Formula & Symmetry & Functional & Remark & Computed band gap [eV] & experiment \\
\hline
Cd$_3$PI$_3$ & Pm & an optimally tuned hybrid with spin-orbit coupling & - & 2.59 & - \\
SrZnO2 & Pmc21 & G0W0 with spin-orbit coupling & - & 3.53 & SrZnO2 (Pnma): band gap 3.95 eV (nanostructure, optical absorption edge) \\
Sr$_6$Y$_3$Cu$_8$FeO$_{22}$ & P2/m & r2SCAN+U & - & 0.00 & - \\
NaErTe$_2$ & R-3m & HSE06 & 4f levels left out & 1.82 & - \\
ZnCrO$_4$ & Cmcm & DD-r2SCANH with spin-orbit coupling & - & 4.13 & - \\
spinel Co$_3$Se$_4$ & - & r2SCAN+rVV10 & - & 0.28 & - \\
Fe7Si4O16 & P21/c & r2SCAN+U & - & 1.22 & - \\
BiTiNbO$_6$ & Pna2$_1$ & HSE06 & - & 3.67 & - \\
Sr(SH)Br & P63mc & an optimally tuned hybrid with spin-orbit coupling & - & 6.43 & - \\
BeGeSbP & Cc & HSE06 & - & 0.79 & - \\
Ag$_2$BeSiS$_4$ & I-4 & HSE06 & - & 3.38 & - \\
CaIn$_{10}$O$_{16}$ & R3m & HSE06 & - & 2.34 & - \\
TlPm3Te2 & C2/c & HSE06 & 4f levels left out & 0.00 & - \\
W$_3$CoB$_3$ & Cmcm & r2SCAN & - & 0.00 & - \\
Ba$_5$Si$_8$O$_{21}$ & C2/c & HSE06 & - & 6.30 & - \\
KZnAs & P-6m2 & HSE06 & - & 1.06 & - \\